Computed values

[PBEsol] MnZn3Te4 (manganese zinc telluride) (P-42m, no. 111): total magnetic moment per atom = 0.00 Bohr magnetons per atom
[HSE06+D3(BJ)] Hf2SSe5Sn (P3m1, no. 156), +2.4% axial strain in the [11-20] direction: calculated min. direct gap = 1.686 eV, strain energy per atom = 4.984 meV per atom, stress along the uniaxial loading direction (positive for tension) = 2.756 GPa
[PBEsol] Cu2ZnI4 (P-42m): single-crystal elastic constant C33 = 37.98 GPa, single-crystal elastic constant C44 = 20.25 GPa, Voigt-Reuss-Hill Poisson ratio ν_VRH = 0.289, polycrystalline longitudinal elastic wave velocity vl = 2.875 km/s, polycrystalline transverse sound velocity = 1.567 km/s, ΘD (elastic) = 168.0 K
[r2SCAN] ZrPtGe (F-43m), -4.5% biaxial strain in the (001) plane: volume per atom = 18.8 Å3/atom; vs experiment: unstrained ZrPtGe (Pnma): volume = 16.91 Å³/atom (295 K, diffraction)
[optPBE-vdW] YLu3S8 (yttrium lutetium sulfide) (P1, no. 1), lattice parameters set to YSc3S8 values: calculated min. direct gap = 2.047 eV
[PET-OMat-S (machine-learned potential)] SrCaZnBi2 (Cmc21): ΘD (elastic) = 182.8 K
[PET-OMat-S (machine-learned potential)] AlIn2PSb2 (Cm, no. 8), under an applied pressure of 1 GPa (remark: without LO-TO splitting): ω_max(Γ) = 403 cm⁻¹
[PBEsol] Rh-In compound RhIn2 (Fm-3m, no. 225), lattice parameters set to AuIn2 values: lowest ω_opt(Γ) (< 0 if imaginary) = 113.0 cm⁻¹, electron-phonon coupling constant λ = 0.413, electronic mean free path at room temperature = 9.256 nm
[r2SCAN] Mn3FeNi2Ge2 (manganese iron nickel germanide) (Fmmm, no. 69): average distance from Fe to its 12 nearest neighbors = 2.593 Å
[vdW-DF-C09] MgZrN2 (magnesium zirconium nitride) (R-3m, no. 166), under an applied pressure of 5 GPa: calculated band gap = 0.97 eV
[TASK] RaMg2S2O (Immm): hole effective mass (harmonic mean over directions) = 0.682 m_e
[GAM] Ti-Al compound TiAl2 (P2/m, no. 10): volume per atom = 15.7 Å3/atom; vs experiment: TiAl2 (Cmmm): volume = 16.09 Å³/atom (diffraction)
[WC] AgAlSe2 (P42/m): lowest ω_opt(Γ) (< 0 if imaginary) = 22.96 cm⁻¹
[r2SCAN] ordered Hg0.25Zn0.75S0.25Se0.75 (Cm, no. 8): electron effective mass = 0.10 m_e
[mBEEF] BiCsSeTe (R3m, no. 160): ΔHf = -0.73 eV atom⁻¹
[PBEsol] LuScV2O8 (lutetium scandium vanadium oxide) (I-4m2, no. 119): single-crystal elastic constant C13 = 99.59 GPa, single-crystal elastic constant C33 = 315.9 GPa, single-crystal elastic constant C44 = 40.20 GPa, Voigt-Reuss-Hill Poisson ratio ν_VRH = 0.344, polycrystalline longitudinal elastic wave velocity vl = 6.593 km/s, polycrystalline transverse sound velocity = 3.218 km/s
[HSE06] V-Rh-Ag compound VRh2Ag (Ama2, no. 40): density of states within about 0.2 eV of the Fermi energy = 0.320 states/eV per atom
[LDA] Ga5N3Sb2 (R3m, no. 160): density of states within about 0.2 eV of the Fermi energy = 0.236 states/eV per atom
[PBEsol] Li2PdH6 (lithium palladium hydride) (Fm-3m, no. 225): ΔHf = -0.27 eV atom⁻¹
[r2SCAN] Na2TaBiO6 (sodium tantalum bismuth oxide) (R3, no. 146): calculated band gap = 1.79 eV
[HSE06] Zr3Ir6Fe2Co (C2/m) (remark: doubtful: the cell isn't fully relaxed): density of states within about 0.4 eV of the Fermi energy = 0.287 states/eV per atom, spin polarization around the Fermi energy = -56.15 %, largest local magnetic moment (spin contribution) = 3.587 Bohr magnetons
[r2SCAN] Ge2Na2O5 (C2/m, no. 12): lowest ω_opt(Γ) (< 0 if imaginary) = -122.6 cm⁻¹, average high-frequency dielectric constant = 2.958, n_avg (long-wavelength limit, mean over directions) = 1.720
[HSE06] wurtzite-derived Mg2N3P: calculated min. direct gap = 5.846 eV
[mBEEF] Zr-Cu-Zn compound Zr2CuZn (P4/mmm, no. 123): density of states within about 0.2 eV of the Fermi energy = 0.967 states/eV per atom, avg. Fermi velocity vF = 2.498 10⁵ m/s
[BEEF-vdW] ZrVS4 (zirconium vanadium sulfide) (P2/m, no. 10) (remark: doubtful: it relaxed to a cell whose proportions differ from the given one's by over 8%): volume per atom = 21.9 Å3/atom
[PET-MAD-S 1.6+D3(BJ) (machine-learned potential)] Li2CdSnTe4 (lithium cadmium tin telluride) (I-4, no. 82): Voigt–Reuss–Hill shear modulus = 11.14 GPa, E_Hill = 29.35 GPa, single-crystal elastic constant C11 = 34.89 GPa, single-crystal elastic constant C12 = 21.41 GPa, single-crystal elastic constant C13 = 22.94 GPa, single-crystal elastic constant C33 = 37.52 GPa
[r2SCAN] Mg3N2 (magnesium nitride) (R-3c, no. 167): lowest ω_opt(Γ) (< 0 if imaginary) = 229.1 cm⁻¹, direction-averaged lattice contribution to the thermal conductivity at room temperature = 16.72 W/(m·K), 300 K lattice thermal conductivity (LTC) transverse to the c axis = 16.30 W/(m·K), c-axis phonon thermal conductivity κph at room temperature = 17.56 W/(m·K), directionally averaged lattice thermal conductivity at room temperature without isotope scattering = 17.53 W/(m·K)
[r2SCAN] AsGaIn2PSb (Cm, no. 8), +3.38% shear, axes [100] and [010]: strain energy per atom = 2.481 meV per atom, shear stress τ = 0.854 GPa
[HSE06] WMo5Al2 (P-4m2): density of states within about 0.2 eV of the Fermi energy = 0.379 states/eV per atom
[PBEsol] gamma-AlTi (remark: without LO-TO splitting): ω_max(Γ) = 310 cm⁻¹
[LDA] S3Si2 (R-3m, no. 166): volume per atom = 16.5 Å3/atom
[WC] SrAlO3 (strontium aluminum oxide) (Pm-3m, no. 221), +1.5% shear, axes [110] and [001]: lowest ω_opt(Γ) (< 0 if imaginary) = 202.7 cm⁻¹